First-principles data

formula, symmetry, system, functional, remark, result, experiment
matlockite-type BaFCl, P4/nmm, -, PBE, -, volume 23.9 Å³ per atom, volume = 23.25 Å³/atom (diffraction)
Sc4InN5, R-3m, "neutral N vacancy (site 2 of 3), 30-atom cell", PBEsol, -, mean outward shift of the defect site's first shell of neighbours 0.099 Å; largest shift of a host atom 0.102 Å, -
MoNbO₄, P1, -, PBE+D3(BJ), -, density 5.916 g/cm³; mean distance to the nearest neighbour 2.041 Å; mean distance from Nb to its 6 nearest neighbours 2.066 Å, -
ordered Cd₀.₅Zn₀.₅Te, R3m, "(112̄0) face, d_slab = 4.5 Å", PBE0@PBE, -, ionization potential 6.30 eV, -
Mo₅W₂, -, "(001) surface slab, approximately 10 Å thick, {411} in cubic notation, with tantalum replacing the outermost molybdenum", r2SCAN, -, work function 3.51 eV, -
ZrHf₂S₃Se₃, P3m1, -, HSE06, -, computed widest gap near the Fermi level 0.788 eV; computed gap between filled and empty levels 0.788 eV, -
MoP, P-6m2, "(11-20) surface, 9.7 Å film", PET-MAD-S 1.6 (machine-learned potential), -, surface energy 2.54 J/m², -
PbGeSi₁₄, P4̄2m, "neutral interstitial Cu, 32-atom cell, μ_i = μ_i(pure element)", RPBE, doubtful: it includes the strain energy of another functional's geometry, formation energy 1.46 eV, -
MgCdTe2, P-4m2, "S substituting for Te, 1 in 16", LDA, doubtful: it includes the strain energy of another functional's geometry, substitution energy -0.72 eV, -
InTe, Fm-3m, "(001) surface, 12.6 Å film", r²SCAN+SOC, -, surface energy 0.22 J/m², -
2H-InAgO₂, P6₃/mmc, "Ge-for-In substitution, on 1 of 8 sublattice sites", PET-MAD-S 1.6 (machine-learned potential), -, substitution energy 0.56 eV, -
CoFe₂Ni, P6̄m2, -, PBEsol, -, density of states within about 0.4 eV of the Fermi level 1.271 states/eV per atom; spin polarisation near the Fermi level -39.12 %; largest spin moment on one atom 2.374 μB, -
A-type Sc₂O₃, -, "(0001) face, d_slab = 16.6 Å", PBE, -, computed band gap 3.72 eV, "bulk Sc2O3 (cubic, Ia-3): band gap = 6.0 eV"
ordered Mg₀.₅Cd₀.₅S₀.₅Se₀.₅, P3m1, "(112̄0) face, d_slab = 6.3 Å", PBE, -, ionization potential 6.12 eV, -
CuSnO₂, P4mm, "nanosheet, 3L", LDA (VWN), "doubtful: the k-mesh, or the interpolation on it, may be too coarse", density of states within about 0.2 eV of the Fermi level 0.395 states/eV per atom, -
infinite-layer CuCaO₂, -, "In-for-Cu substitution, on 1 of 8 sublattice sites", r2SCAN, -, substitution energy -0.38 eV, -
Ni₂TiBe, P4/mmm, -, PBEsol, -, lattice constant a 2.596 Å; lattice constant c 6.345 Å, -
germanane (GeH), P3̄m1, "nanosheet, 3L", r²SCAN+rVV10, -, height between the outermost atoms 13.75 Å; mean spacing of the layers 4.970 Å, -
wurtz-kesterite ZnAg₂SiS₄, -, -, PBEsol, -, formation energy -0.51 eV per atom, -
MgCaF₄, Cmmm, -, PBEsol, doubtful: it includes the strain energy of another functional's geometry, formation energy -3.70 eV per atom, -
ordered AlP₀.₈As₀.₂, Imm2, "(100) face, d_slab = 5.8 Å", r2SCAN, -, ionization potential 5.71 eV, -
Zr₂HfN₃, I4/mmm, -, PBE, -, elastic constant C33 544.9 GPa; elastic constant C44 119.0 GPa; Poisson's ratio (Hill average) 0.251; longitudinal speed of sound in a polycrystal 7.022 km/s; transverse speed of sound in a polycrystal 4.051 km/s; elastic Debye temperature 585.1 K, -
PdPtFe₂, Pmmm, "(110) face, d_slab = 4.3 Å", PBEsol, -, density of states within about 0.2 eV of the Fermi level 0.895 states/eV per atom; spin polarisation near the Fermi level -64.61 %; largest spin moment on one atom 3.007 μB, -
In₄AsPO₁₀, P1, -, PBE, doubtful, hole mass (harmonic mean over directions) 2.248 m_e, -